## FeB-type HfB (Pnma), (211) surface
LDA results
work function Φ: 3.84 eV

## HfSc$_4$N$_4$ (No. 166)
r2SCAN results
atomic volume: 12.9 A^3/atom

## SnGe$_7$ (No. 215)
r2SCAN+rVV10 results
equilibrium crystal shape (ECS) elongation: 1
flatness of the Wulff construction: 1
mean surface energy of the equilibrium morphology: 1.12 J m-2
5 nm particle formation energy: 0.241 eV atom⁻¹
particle sphericity from the Wulff construction: 0.98
contribution of {100} to the surface area of the equilibrium crystal shape (ECS): 5 %

## RbScSe2 (R-3m), As on Se's site
the study of a defect (r2SCAN+rVV10, against HSE06's band edges, with one trapped carrier's self-interaction removed) results
defect formation energy for a midgap Fermi level, minimized over the allowed atomic chemical potentials: 0.82 eV

## TlBiF4 (P21/m), (001) surface
r2SCAN+rVV10 results
IP: 6.28 eV

## SrSe$_2$O$_5$ (No. 2)
HSE06 results
theoretical direct band gap: 4.78 eV
theoretical band gap with SOC: 4.74 eV

## Zr$_2$ScN$_3$ (No. 164), spin-paired calculation
r2SCAN results
atomic volume: 11.8 A^3/atom

## Ca$_5$Si$_2$N$_6$ (No. 12)
r2SCAN results
atomic volume: 14.1 A^3/atom
experimental value: volume 14.34 Å³/atom (293 K, diffraction)

## Au$_4$Pd$_3$Y$_2$ (No. 63), spin-paired calculation
r2SCAN results
D$_{calc}$: 12.73 g/cm^3
atomisation energy per atom: 4.57 eV atom⁻¹
D(E$_F$): 0.399 per eV per atom

## Heusler GaCu$_2$Sc
PBEsol results
B$_0$: 121 GPa

## Ag$_6$SiO$_8$S (No. 141)
r2SCAN results
theoretical direct band gap: 0.09 eV

## CaCF6 (Fm-3m), no spin
r2SCAN0 results
theoretical band-gap energy: 9.93 eV

## monoclinic Lu$_2$O$_3$ (No. 12)
HSE06 results
theoretical band-gap energy: 5.72 eV
experimental value: Lu2O3 (Ia-3): band gap 5.5 eV (optical edge)

## Al$_4$Fe$_5$ (No. 139)
r2SCAN results
atomic volume: 12.9 A^3/atom

## CdHgS$_2$ (11$\bar{2}$0) surface (No. 156)
r2SCAN+rVV10 results
IP: 5.90 eV

## Au$_{17}$Ba$_2$ (No. 166)
r2SCAN results
net magnetization: 0.00 μ_B/atom